PBEsol run on AuSbO4 [I-4, #82] finished: lowest optical phonon frequency at Γ (imaginary shown as negative) = 148.3 cm^-1, average high-frequency dielectric constant = 5.341, static refractive index n(0) averaged over directions = 2.311
rSCAN run on Ga2In2AsP3 [P3m1, #156] (remark: doubtful: it includes the strain energy of another functional's geometry) finished: formation energy from the elements = -0.38 eV/atom
r²SCAN run on ordered In0.75Ga0.25N [I-42m, #121], (001) biaxial strain, ε = +1% finished: ΔE vs. the undeformed cell = 1.319 meV per atom, mean in-plane stress σ∥ (positive = tensile) = 1.547 GPa
HSE06 run on Bi2Ca2Sr [P-3m1, #164] finished: theoretical Eg^dir = 1.413 eV
SCAN run on Pt3Si2 [P-3m1, #164] finished: density of states within about 0.2 eV of the Fermi energy = 0.345 states/eV per atom
r²SCAN run on SnAg2MgSSe3 [Cm, #8] (remark: without LO-TO splitting) finished: top zone-centre optical mode = 321 cm^-1
DD-RSH-CAM run on ordered Cd0.875Zn0.125Se [P3m1, #156] finished: theoretical energy band gap = 1.99 eV
r²SCAN run on SnCd2S2Se [P3m1, #156] finished: formation energy from the elements = -0.60 eV/atom
PBEsol on HSE06 bands+SOC run on SiH [P-3m1] finished: μh,c (300 K) = 6.459 cm²/(V s)
PBEsol run on Mo [Im-3m, #229], +1.5% [001] uniaxial strain finished: average volume per atom = 15.4 Å³ per atom; vs experiment: unstrained Mo (Im-3m): volume = 15.57 Å³/atom (diffraction)
PBEsol run on InNiY2 [P4/mmm, #123] finished: formation energy from the elements = -0.46 eV/atom
r2SCAN0 run on GaS [R3m], +1.5% biaxial strain in the (0001) plane finished: theoretical energy band gap = 3.07 eV; vs experiment: GaS (3-layer polytype, R3m): band gap = 2.53 eV (nanostructure, optical)